DFT results

| formula | space group | measured | functional | remark | result |
|---|---|---|---|---|---|
| FeGe | Pnma | FeGe (P6/mmm): mean speed of sound 3.06 km/s (powder, 298 K, 57Fe nuclear inelastic scattering); FeGe (cubic B20, P213): Debye temperature 390 K (single crystal, calorimetric, low-temperature specific heat) | DFT (r2SCAN) | metallic, and in good metals electrons carry most of the heat | B/G 1.87; longitudinal sound velocity 5.39 km/s; transverse elastic wave velocity vt 3.01 km/s; average sound speed v_avg 3.35 km/s; Debye temperature θD 416 K; minimum lattice thermal conductivity κ_min 1.1 W/mK |
| La3(BO3)S3 | P-1, No. 2 | - | DFT (r2SCAN) | - | elastic constant C44 39.1 GPa; elastic constant C55 42.7 GPa; elastic constant C66 38.4 GPa; elastic constant C14 -3.5 GPa; elastic constant C15 10.0 GPa; elastic constant C16 2.1 GPa |
| Sc5IrGa4 | P4/mmm | - | DFT (r2SCAN) | - | enthalpy of formation -0.74 eV/atom |
| Bi2ZnCrO6 | Cm, No. 8 | - | r2SCAN+U | - | Cr 3d electron count per atom (filled states) 4.0; occupied Cr 3d band center relative to the valence band maximum -3.23 eV; O 2p electron count per atom (filled states) 5.0; occupied O 2p band center relative to the valence band maximum -3.32 eV |